With r2SCAN+rVV10, we obtain for KTlPb2S3 [C2/m, No. 12] a volume of 31.2 Å³ per atom.
With HSE06, we obtain for SiAs2S5 [C2, No. 5] a calculated least direct gap of 3.48 eV.
Calculations on KNaHgTe2 [P3m1] with r²SCAN yield a volume of 34.5 Å³ per atom.
With r²SCAN, we obtain for rock-salt VC a net magnetic moment of 0.00 μB per atom.
With r²SCAN, we obtain for B2 FeRh [Pm-3m] a largest atomic moment of 3.43 μB, a magnetisation of 1.92 T, a size of the spin polarisation at Fermi level of 82 % and a lead of parallel spins over the best other order of 28 meV per magnetic atom. Measurements on FeRh (Pm-3m) find an ordered moment of 3 μB (CsCl structure, for Fe, neutron scattering) and a saturation moment per atom of 1.85 μB (CsCl-type, polycrystal, 52.0 at.% Rh; high-temperature ferromagnetic phase, extrapolated to 0 K, magnetization).
With r²SCAN, we obtain for Ba3Ti2Tc2O11 [Cmm2, No. 35] a net magnetic moment of 0.00 μB per atom.
Calculations on Ag2Ni2TiO5 [Pm] with r2SCAN+U yield a density of 6.49 g/cm³ and an energy above competing phases of 19 meV/atom.
Calculations on PaO2F [P2_1/c, No. 14] with r2SCAN+rVV10 yield a density of 8.71 g/cm³, an energy above competing phases of 13 meV/atom and a cohesive energy of 7.27 eV/atom.
With HSEsol, we obtain for CsTbZnSe3 [Cmcm] a formation energy of -1.63 eV per atom.
Calculations on Mg2Al2SbN5 [Pna2_1, No. 33] with r2SCAN+rVV10 yield a net magnetic moment of 0.00 μB per atom.
With r²SCAN, we obtain for Na2Ir3CdGe4 [C222, No. 21] a net magnetic moment of 0.00 μB per atom.
Calculations on zavaritskite (BiOF) with PBEsol yield a density of 9.42 g/cm³. Measurements on it find a density of 9.1 g/cm³ (E0_1 type).
With r²SCAN, we obtain for Cu7O8 [Fmmm, No. 69] (remark: the magnetic order is undecided) a net magnetic moment of 0.05 μB per atom.
Calculations on NiTi2N2 [I4/mmm] with r²SCAN yield a formation energy of -1.50 eV per atom.
Calculations on Os2Rh2Ir [R-3m, No. 166] with r²SCAN yield a bulk modulus of 352 GPa.
With r2SCAN+rVV10, we obtain for spinel CuNi2S4 a volume of 15.3 Å³ per atom.